Computed values

HSE run on Y3IrAl3SnGe (space group P-6) finished: volume = 20.6 Å³/atom
MACE-MPA-0 (machine-learned potential) run on Au6CuAl2 (space group C2/m) finished: volume = 16.9 Å³/atom
DFT-LDA run on NaCrS2 (space group P-3m1) finished: volume = 16.8 Å³/atom; vs measured: NaCrS2 (R-3m): volume 17.67 Å³/atom (4 K, diffraction)
GGA-PBEsol run on LaAgSeSO8 (space group P3m1), biaxial ε_∥ = -1.2%, (0001) plane finished: volume = 15.4 Å³/atom
GAM run on Sr5PbSe6 (space group P-31m) finished: volume = 33.0 Å³/atom
r²SCAN run on Mg2AlBiO6 (space group R3), biaxial ε_∥ = -0.8%, (0001) plane finished: volume = 10.5 Å³/atom
HSE run on ordered Sn0.75Ge0.25O2 (space group C222) finished: volume = 12.7 Å³/atom
N12 run on CoPt6Sn (space group P4/mmm) finished: volume = 15.2 Å³/atom
GGA-PBEsol run on GdAlH6 (space group R-3m) finished: volume = 8.4 Å³/atom
r²SCAN run on Sc4CoAg2Ga (space group R-3m) finished: volume = 18.4 Å³/atom
DFT-LDA run on SnC (space group P63mc), uniaxially strained by -1.6% along [11-20] finished: volume = 15.7 Å³/atom
PET-OMAD-S (machine-learned potential) run on Nb4Al (space group Fmmm), uniaxially strained by +0.75% along [001] finished: volume = 17.2 Å³/atom
GGA-PBEsol run on KAgPtF6 (space group P312), -1% biaxial strain in the (0001) plane finished: volume = 17.6 Å³/atom
SevenNet-0 (machine-learned potential) run on Rb2ScSbS4 (space group P2/m) finished: volume = 26.6 Å³/atom
MACE-MPA-0 (machine-learned potential) run on CoCu2Al4 (space group C2/m), biaxial ε_∥ = +1%, (001) plane finished: volume = 13.6 Å³/atom
r²SCAN run on Hf4C2AsSe (space group P-6m2), biaxial ε_∥ = -0.75%, (0001) plane finished: volume = 15.6 Å³/atom